Formula, Symmetry, System, Theory, Remark, Result, measured
MnAu₃, I4/mmm, -, PBEsol, not the ground state; without LO-TO splitting, maximum zone-center phonon frequency (no LO-TO splitting) 170 1/cm, -
Fe₂CoMn₃, P2/m, (010) in-plane biaxial strain of -1%, MEAM (force field), -, strain energy per atom 1.881 meV per atom; average in-plane stress (σxx + σyy)/2 (tensile > 0) -2.580 GPa, -
Ce₃GeN, Pm3̄m, -, HSE06, -, calculated band gap Eg 0.00 eV, -
V₂TiS₄Se₂, P3m1, -, rMS-RPBEl, -, net spin moment 0.21 μ_B/atom, -
VB₃, R3̄m, -, HSE06, -, calculated band gap Eg 0.00 eV, -
Ir₃Pt₂Al₅, P4/mmm, (001) in-plane biaxial strain of +2%, SCAN, -, density of states N(E) averaged over approximately EF ± 0.2 eV 0.251 states/eV per atom, -
RbNa₅As₂, Immm, (010) in-plane biaxial strain of +0.5%, HSE06, -, calculated band gap Eg 0.36 eV, -
NbRu, P4/nmm, -, LDA, doubtful: it includes the strain energy of another functional's geometry, enthalpy of formation -0.03 eV per atom, -
WC-type MoC, -, -, PBEsol, -, density of states N(E) averaged over approximately EF ± 0.2 eV 0.211 states/eV per atom; avg. Fermi velocity vF 5.699 10⁵ m/s; polycrystalline shear modulus in the Voigt-Reuss-Hill approximation 254.5 GPa; E_VRH 622.0 GPa; elastic modulus C11 650.4 GPa; elastic modulus C12 231.1 GPa, -
Na₂BePbP₂, P3m1, -, PBEsol, -, bulk modulus B0 38 GPa, -
Ru₃Cu₂Co₇, P3m1, -, r2SCAN, -, density of states N(E) averaged over approximately EF ± 0.4 eV 0.862 states/eV per atom; near-EF spin polarization -33.36 %; largest single-site spin moment (m_max) 1.874 μ_B, -
Pb3S2Te, P-3m1, P-3m1 order with 17% unlike pairs, MACE-MPA-0 (machine-learned potential), -, ΔE relative to the P3̄m1 ordered structure (33% unlike pairs) 2.744 meV per atom, -
Hg6ZnCd5Se4Te8, Fmm2, -, PET-OMAD-S+D3(BJ) (machine-learned potential), -, mean atomic volume 30.6 Å3/atom, -
Fe₂CuAlC, P4/mmm, -, HSE06, doubtful, mean atomic volume 11.6 Å3/atom, -
TiPt2Al, P4/mmm, -, EAM (force field), doubtful: it relaxed to a cell whose proportions differ from the given one's by over 8%, elastic modulus C44 60.70 GPa; νH 0.381; aggregate compressional wave velocity VP 4.420 km s⁻¹; aggregate shear-wave velocity VS 1.936 km s⁻¹; θD from the mean sound velocity 260.7 K, -
TiCoCu, I4mm, -, vdW-DF-cx, -, net spin moment 0.09 μ_B/atom, -
Sn₃Hg₃S₂Te₄, Pm, -, MACE-MPA-0 (machine-learned potential), -, frequency of the lowest Γ-point optical mode (negative values denote imaginary frequencies) -63.50 1/cm, -
Ti₃GaC₂ MAX phase, -, -, PET-OMAD-S (machine-learned potential), -, elastic modulus C44 117.7 GPa; νH 0.207; aggregate compressional wave velocity VP 7.593 km s⁻¹; aggregate shear-wave velocity VS 4.617 km s⁻¹; θD from the mean sound velocity 659.3 K, -
Ti₃Ni₄, I4/mmm, -, PBEsol, -, mean atomic volume 12.7 Å3/atom, "Ti3Ni4 (R-3): volume 13.03 Å³/atom (293 K, diffraction)"
Mg₅La, P4/mmm, -, r2SCAN, -, enthalpy of formation -0.05 eV per atom, -
theta-Al2Cu, I4/mcm, -, MN12-SX, -, calculated band gap Eg 0.00 eV, "band gap 0 eV (Al2Cu type, a metal, no gap)"
MgPbP₂, I4̄2d, uniaxially strained by +1.6% along [001], r2SCAN, -, mean atomic volume 26.5 Å3/atom, -
RuGa₂, Fddd, -, HSE06, -, lattice parameter a 4.725 angstrom; b 8.173 angstrom; c-axis length 8.680 angstrom; ρ 9.530 g cm⁻³; nearest-neighbor distance averaged over all atoms 2.556 angstrom; distance from gallium to the closest atom in its first coordination shell 2.556 angstrom, "a = 8.19, c = 8.712 Å (orthorhombic TiSi2 type, ceramic, powder XRD, on the paper's own axes)"
Al₄InGaP₄As₂, Cm, uniaxially strained by +4.5% along [001], SCAN, -, effective mass of electrons 0.35 m_e, -
SOI₂, P2₁/m, -, PBEsol+D3, -, effective mass of electrons 0.87 m_e, -
KLiZn₃O₄, Cm, (001) in-plane biaxial strain of +0.5%, r2SCAN, -, lattice parameter a 11.58 angstrom; b 3.338 angstrom; c-axis length 8.096 angstrom; ρ 4.576 g cm⁻³; nearest-neighbor distance averaged over all atoms 2.030 angstrom; distance from potassium to the closest atom in its first coordination shell 2.817 angstrom, -
Sb₂O₃, P6₃mc, at 12 GPa, PBEsol, -, median photon energy of the optical transitions 4.376 eV, -
Ba₂Cu₂AsSbF₂, P4mm, -, r2SCAN, -, mean atomic volume 21.9 Å3/atom, -
AgCd₂GaS₄, I4̄2m, -, PET-MAD-S 1.6+D3(BJ) (machine-learned potential), -, elastic modulus C44 23.80 GPa; νH 0.378; aggregate compressional wave velocity VP 4.262 km s⁻¹; aggregate shear-wave velocity VS 1.889 km s⁻¹; θD from the mean sound velocity 223.1 K, -
CsPbH, P2₁/m, -, r2SCAN, -, mh* (harmonic average over directions) 1.542 m_e; polycrystalline shear modulus in the Voigt-Reuss-Hill approximation 4.91 GPa; E_VRH 12.81 GPa; νH 0.305; aggregate compressional wave velocity VP 1.826 km s⁻¹, -
LaGa2Sb, P4/mmm, -, SevenNet-l3i5 (machine-learned potential), without LO-TO splitting, maximum zone-center phonon frequency (no LO-TO splitting) 114 1/cm, -
Cs₂NiBrCl₅, I4mm, -, HSE06, -, mean atomic volume 31.8 Å3/atom, -